DFT results

VTa₃Nb₂C₆ [P3m1] (with the lattice vectors of HfTa₃Nb₂C₆) was studied in HSE06 hybrid DFT, where its density of states within about 0.4 eV of the Fermi level equals 0.314 states/eV per atom. Within GGA-PBEsol, SrNiCuSi [R3m] (with the lattice vectors of SrNiCuGa) is found to have a density of states within about 0.2 eV of the Fermi level of 0.522 states/eV per atom, a mean Fermi velocity of 5.008 10⁵ m/s, a Drude plasma energy (mean over directions) of 4.815 eV, a Drude plasma energy (in the basal plane) of 5.764 eV, a resistivity times mean free path, ρλ (mean over directions) of 13.52 10⁻¹⁶ Ω m² and a resistivity times mean free path, ρλ (in the basal plane) of 9.707 10⁻¹⁶ Ω m². Mg₄LaSi₃ [P4/mmm] (with the lattice vectors of Mg₄LaGa₃) was studied in HSE06 hybrid DFT, where its theoretical band gap equals 0.00 eV. Ti₂SiAsTe₂ [P4̄m2] was studied in DFT-LDA (remark: without LO-TO splitting), where its top optical phonon equals 355 cm⁻¹. Within HSE06 hybrid DFT, NbV₃Ni₂ [Fmm2] (remark: without LO-TO splitting) is found to have a top optical phonon of 375 cm⁻¹. Sr₂PdO₃ [Immm] was studied in GAM, where its theoretical band gap equals 0.15 eV. CoPd₅ [P6̄2m] (ε_biax = +2.25% in the (101̄0) plane, all other strains zero) was studied in MEAM (force field), where its lowest optical phonon at the zone centre (negative if imaginary) equals 97.18 cm⁻¹. Within PBEsol+SOC, Mn4RhAu3 [I4/mmm] (remark: not the ground state) is found to have a net moment of 2.06 μB per atom. RbLiCl₂ [P4/nmm] was studied in r2SCAN meta-GGA, where its volume equals 26.0 Å³ per atom. Within DD-r2SCANH+SOC, Li₂Ga₂Se₃Te [C2] ((010) biaxial strain, ε = -1%) is found to have a theoretical smallest direct gap of 3.345 eV. InAlO3 [P21/m] was studied in MACE-MPA-0 (machine-learned potential) (remark: without LO-TO splitting), where its top optical phonon equals 746 cm⁻¹. Within PBEsol+D3(BJ), MgB2F8 [C2/m] is found to have an energy of formation of -3.06 eV per atom. Within GGA-PBEsol, Li₂PbGeTe₂SSe [Cm] is found to have an energy of formation of -0.61 eV per atom. Na₂Bi₂O₂SSe [P4mm] (uniaxial strain ∥ [001]: +0.75%) was studied in BLYP, where its theoretical band gap equals 0.78 eV. Within PET-OMat-S (machine-learned potential), zinc tin phosphide [P4̄m2] (P = 8 GPa) is found to have a mean lattice thermal conductivity at 300 K of 49.51 W/(m K), a lattice thermal conductivity across the c axis at 300 K of 50.95 W/(m K), a lattice thermal conductivity along the c axis at 300 K of 46.63 W/(m K) and a mean lattice thermal conductivity at 300 K with a single isotope of each element of 59.08 W/(m K). Experimentally, ZnSnP2 (I-42d) at ambient pressure has a thermal conductivity of 4.2 W/(m K) (polycrystal, 300 K, flash thermal diffusivity). Au₂InZn₃ [P4̄m2] (with the lattice vectors of Au₂InAl₃) was studied in r2SCAN meta-GGA, where its resistivity times mean free path, ρλ (along c) equals 9.472 10⁻¹⁶ Ω m². Ba2SrSO6 [Fm-3m] (at 4.5 GPa) was studied in DFT-LDA, where its theoretical band gap equals 3.75 eV. CuSn₂Sb [R3m] was studied in GGA-PBEsol, where its energy of formation equals 0.08 eV per atom. MgScAu2 [P4/mmm] was studied in DFT-LDA, where its volume equals 17.6 Å³ per atom. Within r2SCAN meta-GGA, AgCuIn2SeSTe2 [P1] is found to have a mean electron mass of 0.05 electron masses. AuInPd₂ [P4mm] was studied in GGA-PBEsol, where its density of states within about 0.2 eV of the Fermi level equals 0.358 states/eV per atom. Within HSE06 hybrid DFT, CsZnInBr₆ [P312] is found to have a volume of 38.0 Å³ per atom. Within GGA-PBEsol, YMg₅ [P6/mmm] is found to have a volume of 24.6 Å³ per atom. InGa₃AsSb₃ [P3m1] was studied in GGA-PBEsol (remark: without LO-TO splitting), where its top optical phonon equals 241 cm⁻¹. BaTiAs2 [P63/mmc] (+3.6% biaxial strain in the (0001) plane) was studied in r2SCAN meta-GGA, where its lowest optical phonon at the zone centre (negative if imaginary) equals 63.76 cm⁻¹. CrMo₃Ru₂ [R3̄m] was studied in AM05, where its volume equals 14.3 Å³ per atom. Within r2SCAN meta-GGA, Sc₂GeSe₄ [C2/m] is found to have a lowest optical phonon at the zone centre (negative if imaginary) of 38.09 cm⁻¹. Within GAM, Sn₃InO [Pm3̄m] (ε_biax = +2% in the (001) plane, all other strains zero) is found to have a density of states within about 0.2 eV of the Fermi level of 0.393 states/eV per atom, an energy relative to the unstrained cell of 5.502 meV/atom and a mean in-plane stress, positive in tension of 2.021 GPa. Within HSE06 hybrid DFT, CaReF6 [R-3] (+1% biaxial strain in the (11-20) plane) is found to have a volume of 18.8 Å³ per atom. InAl₃Sb₄ [Pmm2] (uniaxial strain ∥ [100]: +1.6%) was studied in GGA-PBEsol (remark: without LO-TO splitting), where its top optical phonon equals 320 cm⁻¹. In3Ga3P4Sb2 [P3m1] (+4.5% shear strain between [11-20] and [1-100]) was studied in PET-OMat-S (machine-learned potential), where its lowest optical phonon at the zone centre (negative if imaginary) equals 26.76 cm⁻¹. Within vdW-DF-cx, CuHf₂Sb₃ [P4̄m2] (remark: without LO-TO splitting) is found to have a top optical phonon of 175 cm⁻¹.